1. half-Heusler HfCoSb: DFT (r2SCAN) isochoric specific heat at 298 K 0.195 J/(g K)
2. YbGa (#221): DFT (r2SCAN) vibrational free energy (50 K) 17 meV/atom, vibrational free energy (100 K) 9 meV/atom, vibrational free energy (200 K) -21 meV/atom, vibrational free energy (298 K) -64 meV/atom, vibrational free energy (600 K) -238 meV/atom, vibrational free energy (1000 K) -529 meV/atom
3. Sr6TiO8 (#225): DFT (r2SCAN) calculated band gap 3.73 eV
4. CsHoCdTe3 (#63): r2SCAN+rVV10 and r2SCAN strongest infrared line 96 cm-1, strongest infrared line's intensity 251 km/mol, total infrared intensity 720 km/mol, highest polar longitudinal frequency 175 cm-1
5. Zr2FeNiSb2 (#160): DFT (r2SCAN) mean phonon frequency (Zr) 180 cm-1, mean phonon frequency (Fe) 236 cm-1, mean phonon frequency (Ni) 191 cm-1, mean phonon frequency (Sb) 154 cm-1
6. YAB (YAl3(BO3)4) (#155), mobile electrons: r2SCAN+SOC highest power factor over relaxation time (300 K) 12 ×10¹⁰ W/(m K² s), highest power factor over relaxation time (600 K) 14 ×10¹⁰ W/(m K² s), highest power factor over relaxation time (900 K) 12 ×10¹⁰ W/(m K² s)
7. ordered Hf0.5Ti0.5O2 (#65), free holes: r2SCAN+SOC Seebeck coefficient at 300 K (doping 1e+18 per cm³) 584 μV/K, Seebeck coefficient at 300 K (doping 1e+19 per cm³) 386 μV/K, Seebeck coefficient at 300 K (doping 1e+20 per cm³) 196 μV/K, Seebeck coefficient at 300 K (doping 1e+21 per cm³) 58 μV/K
8. MgCr2SnSe6 (#146): DFT (r2SCAN) rms displacement at 298 K (Mg, c) 0.117 Å, rms displacement at 298 K (Mg, perpendicular to c) 0.103 Å, rms displacement at 298 K (Cr, c) 0.086 Å, rms displacement at 298 K (Cr, perpendicular to c) 0.080 Å, rms displacement at 298 K (Sn, c) 0.093 Å, rms displacement at 298 K (Sn, perpendicular to c) 0.087 Å
9. Cu4SiP8 (#88): DFT (r2SCAN) compliances at 0 K (S11 + S12) 7.01 1/TPa, compliances at 0 K (S13) -2.69 1/TPa, compliances at 0 K (S33) 7.49 1/TPa
10. NaZn4As3 (#166), free holes: HSE06+SOC Seebeck coefficient at 300 K (doping 1e+18 per cm³) 358 μV/K, Seebeck coefficient at 300 K (doping 1e+19 per cm³) 184 μV/K, Seebeck coefficient at 300 K (doping 1e+20 per cm³) 83 μV/K, Seebeck coefficient at 300 K (doping 1e+21 per cm³) 22 μV/K
11. Na3RhH6 (Pnma): DFT (r2SCAN) rms displacement at 298 K (H, a) 0.185 Å, rms displacement at 298 K (H, b) 0.206 Å, rms displacement at 298 K (H, c) 0.194 Å
12. Hf5Ge3 (#193): PBEsol+SOC phonon-limited resistivity at 300 K 39.0 μΩ cm; vs observed: resistivity = 127.7 μΩ cm
13. Hf(SeO3)2 (#146), temperature: 300 K: r2SCAN+rVV10 lattice thermal conductivity 1.9 W/(m K), isotopically pure lattice thermal conductivity 1.9 W/(m K), lattice thermal conductivity in 100 nm grains 1.5 W/(m K), lattice thermal diffusivity 0.94 mm²/s, isochoric heat capacity 2.06 MJ/(m³ K), heat capacity weighted anharmonic linewidth percent of frequency 6.0
14. Y3(BO3)S3 (#2): DFT (r2SCAN) highest phonon frequency 1351 cm-1, highest longitudinal phonon frequency at gamma 1351 cm-1, mean phonon frequency 354 cm-1, Debye temperature of the mean phonon frequency 680 K, widest phonon gap 297 cm-1, zero point energy 65.9 meV/atom
15. LiF: DFT (r2SCAN) volume 7.9 Å³/atom; vs observed: volume = 8.17 Å³/atom (diffraction)
16. CoGaTeO6 (#102): r2SCAN+U highest phonon frequency 804 cm-1, mean phonon frequency 435 cm-1, Debye temperature of the mean phonon frequency 834 K, widest phonon gap 82 cm-1, zero point energy 80.9 meV/atom, isochoric specific heat at 298 K 0.441 J/(g K)
17. wurtzite MgSe (#186), temperature: 300 K: r2SCAN+rVV10 lattice thermal conductivity (a) 22 W/(m K), lattice thermal conductivity (b) 22 W/(m K), lattice thermal conductivity (c) 26 W/(m K)
18. Mg3NiO4 (#221), XPS Ni 2p signal, reference: NiAl, in space group 221: DFT (r2SCAN) binding energy from the valence band top 853.11 eV, binding energy shift 0.31 eV, initial state part of the shift -1.09 eV, screening part of the shift 1.41 eV
19. ScGaO3 (#194), free holes: HSE06+SOC Seebeck coefficient at 900 K (doping 1e+18 per cm³) 825 μV/K, Seebeck coefficient at 900 K (doping 1e+19 per cm³) 627 μV/K, Seebeck coefficient at 900 K (doping 1e+20 per cm³) 431 μV/K, Seebeck coefficient at 900 K (doping 1e+21 per cm³) 252 μV/K
20. stannite-type Cu2HgGeS4, temperature: 300 K: DFT (r2SCAN) median free path (heat carriers) 55 nm, median speed (heat carriers) 1.8 km/s, median lifetime (heat carriers) 22 ps
21. BaPtO3 (#185): DFT (r2SCAN) spontaneous polarisation 11.2 μC/cm², switching barrier upper bound 6.7 meV/atom, polar well depth upper bound 6.7 meV/atom, ideal switching field upper bound 9.4 MV/cm, non-polar reference's energy above the crystal 6.7 meV/atom
22. Mg2TaN3 (#36), temperature: 600 K: DFT (r2SCAN) frequency below which heat is carried in 100 nm grains (50%) 93 cm-1, frequency below which heat is carried in 100 nm grains (90%) 285 cm-1
23. La3AgSiS7 (P63), holes: r2SCAN+SOC Seebeck coefficient at 900 K (doping 1e+18 per cm³) 759 μV/K, Seebeck coefficient at 900 K (doping 1e+19 per cm³) 561 μV/K, Seebeck coefficient at 900 K (doping 1e+20 per cm³) 363 μV/K, Seebeck coefficient at 900 K (doping 1e+21 per cm³) 171 μV/K
24. B1 LaSb: r2SCAN+rVV10 rms displacement along one axis at 298 K (La) 0.087 Å, rms displacement along one axis at 298 K (Sb) 0.089 Å
25. CdBeTe2 (Pmc21), at 300 K: r2SCAN+rVV10 lattice thermal conductivity (a) 8.4 W/(m K), lattice thermal conductivity (b) 6.2 W/(m K), lattice thermal conductivity (c) 6.3 W/(m K)
26. RbAuBr3 (#12): r2SCAN+SOC (remark: The undoped crystal's own electrons and holes change the coefficient by 10 μV/K or more up to 10¹⁹ per cm³ at 600 K and up to 10²⁰ at 900 K, and the second set's often at heavier doping and lower temperature too. Those values, of which some even have their sign reversed, hang on the gap, and on giving electrons and holes the same relaxation time. r2SCAN usually makes a gap too narrow. HSE06 gives these bands a gap of 0.76 eV) undoped conductivity over relaxation time (300 K) 0.0025 ×10¹⁸ per Ω m s, undoped conductivity over relaxation time (600 K) 0.28 ×10¹⁸ per Ω m s, undoped conductivity over relaxation time (900 K) 1.6 ×10¹⁸ per Ω m s
27. Mg4IrCu (#97): PBEsol+SOC plasma energy (a) 2.4 eV, plasma energy (c) 2.6 eV
28. Ga8As7N (#216): HSE06+SOC undoped carriers of each sign (300 K) 2.1e+19 per cm³, undoped carriers of each sign (600 K) 4.2e+19 per cm³, undoped carriers of each sign (900 K) 6.6e+19 per cm³
29. Sr2MnZrS5 (#36): r2SCAN and PBEsol+U highest polar longitudinal frequency 359 cm-1
30. Sc8CN3 (#166): DFT (r2SCAN) phonon-limited resistivity at 300 K 26.0 μΩ cm
31. FeMo3S4 (#2), temperature: 600 K: DFT (r2SCAN) median free path (heat carriers) 6.0 nm, median speed (heat carriers) 2.9 km/s, median lifetime (heat carriers) 2.1 ps
32. NbO(PO4) (#33): DFT (r2SCAN) vibrational free energy (50 K) 88 meV/atom, vibrational free energy (100 K) 87 meV/atom, vibrational free energy (200 K) 79 meV/atom, vibrational free energy (298 K) 65 meV/atom, vibrational free energy (600 K) -11 meV/atom, vibrational free energy (1000 K) -164 meV/atom